Calculated properties

Q: What does TASK give for Li3O4Rh [Cmmm, orthorhombic]?
A: The largest spin moment on one atom is 1.076 μB.

Task: estimate the r²SCAN result for CdHg2Mg2Te5 [R3m, rhombohedral].
Answer: hole mass (harmonic mean over directions) 0.156 m_e

Q: What does PET-OMAD-S (machine-learned potential) give for GeSi2Sn [P-4m2, tetragonal]?
A: The volume is 24.0 Å³ per atom.

Task: estimate the PBEsol result for zirconium carbosulfide MAX phase (+1.5% (10-10) biaxial strain).
Answer: density of states within about 0.2 eV of the Fermi level 0.205 states/eV per atom, energy relative to the unstrained cell 7.747 meV/atom and mean in-plane stress, positive in tension 5.373 GPa

Q: What does r²SCAN give for BaY2O4 [Fd-3m]?
A: The volume is 17.6 Å³ per atom.

Task: estimate the HSE06 result for GaAl3P3As [Amm2].
Answer: lattice constant a 3.908 Å, lattice constant b 7.816 Å, lattice constant c 11.05 Å, density 3.136 g/cm³ and mean distance to the nearest neighbour 2.381 Å

Task: estimate the PET-OMat-S (machine-learned potential) result for Au6CdPd [I4/mmm, tetragonal].
Answer: shear modulus (Hill average) 16.86 GPa, Young's modulus (Hill average) 48.43 GPa, elastic constant C11 141.7 GPa, elastic constant C12 120.8 GPa, elastic constant C13 118.9 GPa and elastic constant C33 136.9 GPa

Task: estimate the DD-RSH-CAM result for BiF6K2Rb [R3, rhombohedral] (+1% (11-20) biaxial strain).
Answer: calculated band gap 9.41 eV

Q: What does DD-r2SCANH give for Hf2TiSiO8 [I-4m2]?
A: The calculated band gap is 6.54 eV.

Measurements on Cu2ZnSnSe4 (I-4) find a band gap of 1.0 eV.
Q: What does PBE0-1/3 give for kesterite CZTSe [I-4, tetragonal]?
A: The calculated band gap is 2.20 eV.

Q: What does sX-LDA give for half-Heusler titanium cobalt antimonide (uniaxially strained by -2% along [110])?
A: The calculated band gap is 0.47 eV.

Task: estimate the r²SCAN result for Si3Sn [Pmmn, orthorhombic] (-0.75% (010) biaxial strain).
Answer: energy relative to the unstrained cell 1.433 meV/atom and mean in-plane stress, positive in tension -1.319 GPa